- AlGaO₃ [R3c, rhombohedral], (0001)-plane biaxial strain: +1.6%, cell clamped out of plane: HSE06@PBE calculated smallest valence-to-conduction band gap at the same k-point 4.985 eV [experimental value: AlGaO3 (alloy, R-3c): band gap = 6.45 eV (film, XPS energy-loss onset)]
- AlTlSSe [R3m, rhombohedral], (0001)-plane biaxial strain: +2.25%, cell clamped out of plane: PBEsol lowest zone-center optical phonon frequency (negative if imaginary) 41.18 cm-1
- ordered Ge₀.₅Si₂.₅N₄ [I4̄, tetragonal], (001)-plane biaxial strain: +1.6%, cell clamped out of plane: GFN1-xTB (tight binding) elastic strain energy 7.372 meV per atom, mean in-plane stress (negative in compression) 6.758 GPa
- Sr2TiCrO6 [P4/mmm]: PBE mean atomic volume 12 Å3/atom
- Cd3MgSe4 [R-3m]: WC (remark: doubtful: it includes the strain energy of another functional's geometry) formation energy per atom -0.7 eV/atom
- BaSrF4 [P4/mmm], -1% biaxial strain in the (100) plane: PBE c lattice constant 6.046 angstrom, mass density 4.523 g/cm3, ⟨d_NN⟩ 2.582 angstrom, d_min(Ba–first shell) 2.660 angstrom, maximum first-shell Ba–neighbour separation r_max 2.680 angstrom, (100) out-of-plane strain 0.847 %
- AuSe₂NbO₇ [Cmcm, orthorhombic]: r2SCAN+D3(BJ) mass density 6.085 g/cm3, ⟨d_NN⟩ 1.818 angstrom, a-axis lattice constant 10.40 angstrom, lattice constant b 8.062 angstrom, c lattice constant 7.289 angstrom, average distance from the Au site to its 4 nearest neighbors 2.400 angstrom
- InF₃ [R3̄c, rhombohedral], at 15 GPa: GLLB-SC calculated band-gap energy 8.0 eV [experimental value: InF3 (R-3c) at ambient pressure: band gap = 8.2 eV]
- ZnO [P4₂/mnm, tetragonal]: HSE06 calculated band-gap energy 2.5 eV [experimental value: ZnO (wurtzite, P63mc): band gap = 3.2 eV]
- ordered ReS₁.₅Se₀.₅, nanosheet: PBEsol ⟨d_NN⟩ 2.402 angstrom, vertical distance between the top and bottom atoms 3.409 angstrom, a-axis lattice constant 3.028 angstrom, lattice constant b 5.709 angstrom, average distance from the Re site to its 6 nearest neighbors 2.433 angstrom
- ScCuTe₂ [R3̄m, rhombohedral]: PBE lowest zone-center optical phonon frequency (negative if imaginary) -25.69 cm-1
- Ga₂In₂Se₃Te [Cm, monoclinic], (100) plane strained biaxially by +2%: PET-OMAD-S+D3(BJ) (machine-learned potential) elastic strain energy 5.726 meV per atom, mean in-plane stress (negative in compression) 1.702 GPa
- luzonite-type Ga₀.₇₅In₀.₂₅N: revPBE bulk modulus 145 GPa
- anhydrite (CaSO₄) [Cmcm, orthorhombic], (010) plane strained biaxially by -1.5%: PBEsol lowest zone-center optical phonon frequency (negative if imaginary) 53.61 cm-1, average ε_∞ 2.773, orientationally averaged refractive index in the long-wavelength limit 1.665 [experimental value: unstrained CaSO4 (Cmcm): refractive index = 1.576 (at 589 nm); unstrained CaSO4 (anhydrite, Cmcm): electronic permittivity = 2.5 (polycrystal, optical frequencies)]
- PtSnS₂Se₂ [Pm, monoclinic], under uniaxial strain of +1.2% in the [010] direction: PBE+D3(BJ) a-axis lattice constant 6.400 angstrom, lattice constant b 3.753 angstrom, c lattice constant 10.70 angstrom, mass density 6.923 g/cm3, ⟨d_NN⟩ 2.539 angstrom, d_min(S–first shell) 2.431 angstrom
- Cs₂SiSe₃ [C2/m, monoclinic]: PBE+D3(BJ) calculated smallest valence-to-conduction band gap at the same k-point 2.201 eV
- ordered PtGe₀.₅Si₀.₅ [Pmma, orthorhombic]: PET-OMat-S (machine-learned potential) G_Hill 46.92 GPa, isotropic Young's modulus in the Voigt–Reuss–Hill (VRH) scheme 127.9 GPa
- CuCdGa4Bi4 [C222], at 4.5 GPa: PBE density of states within about 0.2 eV of the Fermi energy 0.426 states/eV per atom
- alpha-NaS, under uniaxial strain of +2% in the [112̄0] direction: PBE reciprocal of the direction-averaged inverse hole effective mass 1.012 m_0
- ZrSi5N8 [R-3m]: GFN1-xTB (tight binding) (remark: without LO-TO splitting) maximum zone-center phonon frequency (no LO-TO splitting) 757 cm-1
- CuSbS2 [R3m]: MACE-MPA-0 (machine-learned potential) formation energy per atom 0.0 eV/atom [experimental value: CuSbS2 (Pnma): formation enthalpy = -119 kJ/mol, or -0.308 eV/atom (298 K, EMF)]
- ordered SnS₀.₅Te₀.₅ [P4/mmm, tetragonal]: PET-MAD-S 1.6 (machine-learned potential) mean atomic volume 29 Å3/atom
- Pt₄NbBa [F4̄3m, cubic]: PBEsol formation energy per atom -0.1 eV/atom
- Al₄Ga₄N₃As₅ [Pm, monoclinic]: MACE-MPA-0 (machine-learned potential) mean atomic volume 18 Å3/atom
- LiPSe₂ [Cm, monoclinic]: LDA formation energy per atom -0.5 eV/atom
- Ti₈C₅ [R3̄m, rhombohedral], at 4 GPa: PBEsol density of states within about 0.4 eV of the Fermi energy 0.496 states/eV per atom
- CuPt-ordered GaP₀.₅As₀.₅ [R3m, rhombohedral], fixed Al₂PAs cell: PET-MAD-S 1.6 (machine-learned potential) G_Hill 44.19 GPa, isotropic Young's modulus in the Voigt–Reuss–Hill (VRH) scheme 108.6 GPa, elastic constant C11 133.5 GPa, elastic constant C12 37.28 GPa, elastic constant C13 29.13 GPa, elastic constant C33 143.3 GPa
- Al₃PAs₂ [I4̄m2, tetragonal], under uniaxial strain of -1.5% in the [100] direction: PBE mean atomic volume 22 Å3/atom
- NiYBa₃O₆ [R3̄c, rhombohedral]: r²SCAN maximum spin magnetic moment on a single atom 1.080 Bohr magnetons
- h-ScN [P6₃/mmc, hexagonal]: PBEsol (remark: doubtful) static dielectric constant ε_0 33 [experimental value: ScN (Fm-3m): static permittivity = 29.5 (film, spectroscopic ellipsometry)]
- WC-type NbN, (101̄0) plane strained biaxially by -2.4%: r²SCAN lowest zone-center optical phonon frequency (negative if imaginary) 550.6 cm-1
- Mo2Ga5 [P4/mbm], +3.6% shear strain between [100] and [001]: optB88-vdW density of states within about 0.4 eV of the Fermi energy 0.497 states/eV per atom